Computed values

Compound; Symmetry; Case; Functional; Remark; Result; lab value
Mo₂Zn₉Al₃; P3̄m1; -; vdW-DF-cx; -; density of states within about 0.4 eV of the Fermi energy 0.273 states/eV per atom; -
CaF2-type cobalt disilicide; -; -; LDA; -; density of states within about 0.4 eV of the Fermi energy 0.371 states/eV per atom; -
MgZn3S2Se2; P3m1; As substituting for S (site 2 of 4), 1 in 12; PET-OMat-S (machine-learned potential); -; substitutional energy 1.94 eV; -
TiRh₅As; P4/mmm; neutral Rh(Ti) center, 28-atom simulation cell; vdW-DF3-opt2; -; density of states within about 0.4 eV of the Fermi energy 0.885 states/eV per atom; -
MgCd4Zn3S8; Pm; neutral S vacancy (site 5 of 8), 32-atom cell; GGA-PBEsol; -; "computed largest energy gap near the Fermi level 1.451 eV; computed energy gap between occupied and unoccupied states 1.451 eV"; -
Lu₅Sn₃O; Fmmm; -; r²SCAN+SOC; -; density of states within about 0.4 eV of the Fermi energy 0.541 states/eV per atom; -
Nb₂MoN₃; P6̄m2; -; r²SCAN+SOC; -; density of states within about 0.4 eV of the Fermi energy 0.395 states/eV per atom; -
Cr₂Se₂ClI; Pmm2; -; TASK; -; highest spin magnetic moment among all atomic sites 3.469 μB; -
YIr₂O₆; P3̄1m; (112̄0) slab, d_slab = 5.2 Å; HSE12s; "not the ground state; doubtful: this k-mesh is coarse for a metal"; valence band maximum below the vacuum level 6.24 eV; -
ScCuOS; P4/nmm; (100) slab, d_slab = 12.6 Å; GGA-PBEsol; -; "average nearest-neighbor distance ⟨dNN⟩ 2.109 Å; extent of the slab's atomic coordinates along the surface normal 11.28 Å; shortest interatomic contact 1.950 Å"; -
VMo₆; R3̄m; (101̄1) slab, d_slab = 11.2 Å; HSE06; -; density of states within about 0.2 eV of the Fermi energy 0.472 states/eV per atom; -
SiBiTe₃; P3̄1m; -; vdW-DF-C09; -; computed band-gap energy 0.46 eV; SiBiTe3 (R-3): band gap 0.25 eV (infrared absorption edge)
MgZn7O8; C2; neutral Zn vacancy (site 2 of 4), 32-atom cell, from the pure elements; GGA-PBEsol; -; E_f 5.63 eV; -
In6GaSb7; C2/m; Sn substituting for In (site 1 of 3), 1 in 18; LDA; doubtful: it includes the strain energy of another functional's geometry; substitutional energy 0.05 eV; -
manganese disilicide; I4/mmm; -; LDA; -; "density of states within about 0.4 eV of the Fermi energy 0.420 states/eV per atom; spin polarization around the Fermi energy 42.48 %; highest spin magnetic moment among all atomic sites 0.900 μB; magnetocrystalline anisotropy energy (positive for an easy axis) 0.008 meV atom⁻¹; volumetric magnetocrystalline anisotropy Kmc (positive for easy axis, negative for easy plane) 0.120 MJ/m³; local orbital moment on the most magnetic species -0.005 μB"; -
Pt₇Ge; Fm3̄m; neutral V(Pt) center (next to 2 Ge and 10 Pt), 32-atom host supercell, Ge-rich regime; r²SCAN+SOC; -; E_f 0.38 eV; -